Computed values

When Sr2HfGeO6 [Fm-3m] (at 5 GPa) is calculated with GW (G0W0 from PBEsol), the calculated lowest direct band-gap energy E<sub>dir</sub> is 6.715 eV.
When SnSiO4 [Cmmm] (+1.5% biaxial strain in the (001) plane, other dimensions held) is calculated with DFT-LDA, the calculated lowest direct band-gap energy E<sub>dir</sub> is 1.709 eV.
We ran HSE06 hybrid DFT on K4HgCS [R3m] and found that its calculated lowest direct band-gap energy E<sub>dir</sub> is 1.014 eV.
When α-MgCl2 [R-3m] is calculated with PBE+D3, the calculated lowest direct band-gap energy E<sub>dir</sub> is 5.490 eV. Measurements on it find a band gap of 9.2 eV.
When AlSc<sub>2</sub>N<sub>3</sub> [No. 71] is calculated with DFT-LDA, the calculated lowest direct band-gap energy E<sub>dir</sub> is 1.508 eV.
We ran PBE0@PBE on ZnSe [P63mc] (on the lattice of ZnS) and found that its calculated lowest direct band-gap energy E<sub>dir</sub> is 3.925 eV. Experimentally, unstrained ZnSe (wurtzite, P63mc) has a band gap of 2.8 eV (300 K, direct).
We ran TASK on ordered GeS<sub>0.5</sub>Se<sub>0.5</sub> [No. 123] (remark: doubtful: the gap is so narrow that the bands may be crossed or inverted) and found that its calculated lowest direct band-gap energy E<sub>dir</sub> is 0.129 eV. Experiment gives GeS0.5Se0.5 (alloy, Pnma) a smallest direct gap of 1.38 eV (polarised absorption and photoreflectance).
We ran HSE06 hybrid DFT on LaYO3 [P3m1] and found that its calculated lowest direct band-gap energy E<sub>dir</sub> is 5.961 eV.
When ordered Hf<sub>0.5</sub>Ti<sub>0.5</sub>O<sub>2</sub> [No. 5] (-1% biaxial strain in the (001) plane) is calculated with optB88-vdW, the calculated lowest direct band-gap energy E<sub>dir</sub> is 2.745 eV.
We ran GW (G0W0 from PBEsol) on rock salt lithium hydride (+1% uniaxial strain along [111]) and found that its calculated lowest direct band-gap energy E<sub>dir</sub> is 4.732 eV.
We ran B3LYP on ordered Cd<sub>0.75</sub>Hg<sub>0.25</sub>Se [No. 6] and found that its calculated lowest direct band-gap energy E<sub>dir</sub> is 1.175 eV.
When ordered Ge<sub>0.125</sub>Si<sub>0.875</sub> [No. 115] (-1% biaxial strain in the (001) plane) is calculated with GFN1-xTB (tight binding), the calculated lowest direct band-gap energy E<sub>dir</sub> is 0.534 eV.
We ran GLLB-SC on ordered In<sub>0.5</sub>Ga<sub>0.5</sub>S [No. 23] and found that its calculated lowest direct band-gap energy E<sub>dir</sub> is 0.917 eV.
We ran DFT-LDA on AlBN<sub>2</sub> [No. 156] (at 5 GPa) and found that its calculated lowest direct band-gap energy E<sub>dir</sub> is 4.971 eV.
When a nanosheet of AlP (aluminum monophosphide) is calculated with r2SCAN meta-GGA, the calculated lowest direct band-gap energy E<sub>dir</sub> is 3.032 eV.
We ran HSE06 hybrid DFT on AgAuS [No. 63] and found that its calculated lowest direct band-gap energy E<sub>dir</sub> is 0.845 eV.
When NbVO<sub>5</sub> [No. 8] (+2.4% biaxial strain in the (010) plane) is calculated with optB88-vdW, the calculated lowest direct band-gap energy E<sub>dir</sub> is 1.907 eV.
When SnCdTe<sub>2</sub> [No. 160] (+4.5% shear strain between [1-100] and [11-20]) is calculated with HSE06@PBE (remark: doubtful: the step to a band edge, which was taken from another method's bands, may not hold here), the calculated lowest direct band-gap energy E<sub>dir</sub> is 0.470 eV.
We ran r2SCAN meta-GGA on SrAl2ZrO6 [R32] and found that its calculated lowest direct band-gap energy E<sub>dir</sub> is 4.086 eV.
When MgCd<sub>4</sub>ZnTe<sub>6</sub> [No. 8] is calculated with DFT-LDA, the calculated lowest direct band-gap energy E<sub>dir</sub> is 0.777 eV.
When hexagonal diamond elemental silicon [No. 194] is calculated with GW (G0W0 from PBE), the calculated lowest direct band-gap energy E<sub>dir</sub> is 1.642 eV. As measured, Si (crystalline silicon, Fd-3m) has a smallest direct gap of 3.35 eV (E0' transition).
We ran GGA-PBEsol on Rb2LuAgI6 [Fm-3m] and found that its calculated lowest direct band-gap energy E<sub>dir</sub> is 2.166 eV.
We ran TPSS on GeSi<sub>6</sub> [No. 160] and found that its calculated lowest direct band-gap energy E<sub>dir</sub> is 1.466 eV.
We ran HSE06@PBE on Ga2B2N3P [P3m1] and found that its calculated lowest direct band-gap energy E<sub>dir</sub> is 1.801 eV.